1. trigonal ordered ZnS0.25Se0.5Te0.25 (P3m1, #156), under biaxial strain of +1.6% in the (0001) plane: PBE calculated smallest valence-to-conduction band gap at the same k-point 0.334 eV
2. monoclinic ordered In0.25Al0.75As (Pm, #6): B3LYP calculated smallest valence-to-conduction band gap at the same k-point 2.227 eV
3. orthorhombic TiZr2O6 (Immm, #71), at p = 6 GPa: r²SCANh calculated smallest valence-to-conduction band gap at the same k-point 3.077 eV
4. rutile GeO2 (P4_2/mnm, #136): GW (G0W0 from LDA) calculated smallest valence-to-conduction band gap at the same k-point 3.688 eV [experimental value: band gap = 4.68 eV (rutile, 10 K, optical absorption)]